DFT results

According to SevenNet-l3i5 (machine-learned potential), Ga2AlSb3 (I-4m2) has a compression modulus of 32 GPa.

At the PET-OMAD-S+D3(BJ) (machine-learned potential) level, In4TeSeS2 (P3m1) shows a compression modulus of 35 GPa.

At the SevenNet-0 (machine-learned potential) level, ThVB4 (Cmmm) shows a compression modulus of 224 GPa.

At the PET-MAD-S 1.6 (machine-learned potential) level, ordered K0.5Na0.5I (R-3m) shows a compression modulus of 15 GPa.

According to DFT (r2SCAN), KLaHf2O6 (Fm-3m) has a compression modulus of 180 GPa.

At the PET-OMat-S (machine-learned potential) level, InGa2N3 (P3m1) shows a compression modulus of 145 GPa.

At the DFT (PBE) level, Pd shows a compression modulus of 170 GPa. In experiments on it, the bulk modulus is 180.8 GPa (300 K).

According to DFT (PBE), rock-salt LaS (Fm-3m) has a compression modulus of 80 GPa. In experiments on it, the bulk modulus is 89 GPa (powder, synchrotron X-ray diffraction in a diamond anvil cell).

At the EAM (force field) level, Fe8Co7Pt (P4/mmm) shows a compression modulus of 198 GPa.

According to WC, rock-salt InN has a compression modulus of 167 GPa. Measurements on it find a bulk modulus of 163 GPa (rock-salt, high-pressure phase, zero-pressure value, energy-dispersive XRD).

According to MACE-MPA-0 (machine-learned potential), Cu2ScAl3O8 (R-3m) has a compression modulus of 163 GPa.

At the MACE-MPA-0 (machine-learned potential) level, Ga2AlN2As (P3m1) shows a compression modulus of 96 GPa.

According to DFT (PBEsol), PtTe2 (Pa-3) has a compression modulus of 109 GPa.

At the MACE-MPA-0 (machine-learned potential) level, ordered Si0.5Ge0.5 (Imm2) shows a compression modulus of 79 GPa.

According to PET-OMAD-S (machine-learned potential), ordered Cd3P0.5As1.5 (R-3m) has a compression modulus of 59 GPa.

According to MACE-MPA-0 (machine-learned potential), Al2B2N3Sb (Amm2) (remark: doubtful: it relaxed to a cell whose proportions differ from the given one's by over 8%) has a compression modulus of 77 GPa.